DFT results

formula & symmetry & method & volume [Å3/atom] & measured \\
\hline
Al2CTe & Pna21 & r2SCAN & 18.7 & - \\
orthorhombic ZnCoS$_2$ & Pmc2$_1$, No. 26 & r2SCAN & 18.9 & - \\
hexagonal Li$_2$Ca$_3$N$_6$ & P6$_3$/mcm, No. 193 & r2SCAN & 12.3 & - \\
cubic CaLu$_3$CO$_3$ & Pm$\bar{3}$m, No. 221 & r2SCAN & 13.5 & - \\
cubic Laves phase TaCr$_2$ & - & LDA & 13.1 & TaCr2 (P63/mmc): volume 14.11 Å³/atom (diffraction) \\
MgP4Te & Pc & r²SCAN+rVV10 & 25.2 & - \\
trigonal Sr$_2$RuC$_{18}$H$_{18}$Cl$_6$ & P$\bar{3}$, No. 147 & r²SCAN+rVV10 & 11.3 & - \\
rhombohedral GdFeNiCu & R3m, No. 160 & r2SCAN & 15.5 & - \\
orthorhombic La$_3$IrO$_7$ & Cmcm, No. 63 & r2SCAN & 14.5 & - \\
orthorhombic Fe$_4$Sb$_2$O$_9$ & Pbam, No. 55 & r²SCAN+U & 13.4 & - \\
hexagonal ZrCoGe & P$\bar{6}$2m, No. 189 & r2SCAN & 15.7 & - \\
orthorhombic Rb$_2$CdSiTe$_2$Se$_2$ & Fmm2, No. 42 & r²SCANh & 32.9 & - \\
MgTi2N3 & P-3m1 & r2SCAN & 9.7 & - \\
monoclinic Hg$_2$GeSe$_4$ & Pc, No. 7 & r²SCAN+rVV10 & 26.5 & Hg2GeSe4 (I-4): volume 25.87 Å³/atom (150 K, diffraction) \\
hexagonal Ti$_2$AlO & P6$_3$/mmc, No. 194 & r2SCAN & 12.8 & - \\
trigonal Hf$_2$CS$_2$ & P$\bar{3}$m1, No. 164 & rev-vdW-DF2 & 17.8 & - \\
orthorhombic Sr$_2$Rh$_3$Ir$_2$B$_4$ & Fmmm, No. 69 & r2SCAN & 14.3 & - \\
tetragonal Ta$_3$Ru & P4/mmm, No. 123 & r2SCAN & 16.8 & - \\
cubic spinel Zn$_2$GeO$_4$ & - & r2SCAN & 10.3 & Zn2GeO4 (R-3): volume 13.41 Å³/atom (diffraction) \\
monoclinic SF$_4$ & P2/c, No. 13 & r²SCAN+rVV10 & 16.0 & - \\
monoclinic Hg$_2$GeTe$_4$ & Pc, No. 7 & r²SCAN+rVV10 & 32.6 & - \\
rhombohedral Ge$_3$Te$_4$ & R$\bar{3}$m, No. 166 & r²SCAN+rVV10 & 27.2 & - \\
monoclinic NdWBO$_6$ & P2$_1$, No. 4 & r²SCANh & 12.3 & - \\
LiBa2AlSi2 & Ibam & r2SCAN & 26.6 & - \\